Calculated properties

PBE+U predicts that EuHf3Mn4Ge4 [Pm] has a lattice parameter a of 6.795 Å, a unit-cell edge length b of 3.899 Å, a unit cell dimension c of 7.881 Å and a lattice parameter β (conventional cell) of 91.30 deg.
PET-OMat-S (machine-learned potential) gives MnFe6Pt [Pmm2] (remark: without LO-TO splitting) an ω_max(Γ) of 292 cm^-1.
TM predicts that tetragonal In2Pt5Sc [I4/mmm] has a density of states N(E) averaged over approximately EF ± 0.2 eV of 0.288 states/eV per atom.
AM05 predicts that NbSn2 [P6422] (remark: doubtful: it includes the strain energy of another functional's geometry) has a ΔHf of -0.1 eV atom⁻¹.
MACE-MPA-0+D3(BJ) (machine-learned potential) gives monoclinic AlSc3In2N6 [Pm] a bulk modulus B of 207 GPa.
rigid-ion Morse (force field) predicts that hexagonal Al2BaO4 [P6_322] has a mean atomic volume of 15 Å3/atom. As measured, it has a volume of 14.88 Å³/atom (diffraction).
BEEF-vdW predicts that triclinic Ni7PdPt4 [P-1] has a net magnetic moment μ of 0.5 μB per atom.
PBEsol gives RaCrS2 [P4/nmm] (spins alternating (100) planes) a mean atomic volume of 24 Å3/atom.
r2SCAN predicts that La2HfScGa4 [P4/mmm] has a mean atomic volume of 22 Å3/atom.
MACE-MPA-0 (machine-learned potential) predicts that Ti4Nb4Ta4CoCu3 [P-43m] has a shear modulus (VRH average) of 43.20 GPa, a Young's modulus (Voigt–Reuss–Hill average) of 118.7 GPa, a C11 of 185.2 GPa, a C12 of 141.7 GPa, a C44 of 68.23 GPa and a Hill-averaged Poisson ratio of 0.373.
r2SCAN+rVV10 predicts that monoclinic C7H5IO2 [P2_1] has a directional harmonic mean hole mass ⟨1/mh*⟩⁻¹ of 1.837 m_e.
AM05 gives monoclinic Zn2Cd4S3Te3 [Cm] (under biaxial strain of -0.5% in the (001) plane) a computed band gap of 0.2 eV.
PBEsol predicts that Al2SeS [P2/m] has an average of the 4 shortest interatomic distances from the Al site of 2.429 Å.
PBEsol predicts that orthorhombic Li2RbBrCl2 [Immm] (uniaxially strained by +1.6% along [010]) (remark: doubtful) has a directional harmonic mean hole mass ⟨1/mh*⟩⁻¹ of 1.395 m_e.
PBEsol gives PbMg2Cl6 [P-31m] (+2.25% shear strain between [1-100] and [11-20]) a computed minimum vertical band gap of 4.122 eV.
r2SCAN gives Au2GaSn2 [Cmc21] (-1.2% uniaxial strain along [010]) a density of states N(E) averaged over approximately EF ± 0.2 eV of 0.245 states/eV per atom, an E_strained − E_unstrained of 0.685 meV atom⁻¹ and a tension-positive uniaxial stress of -0.816 GPa.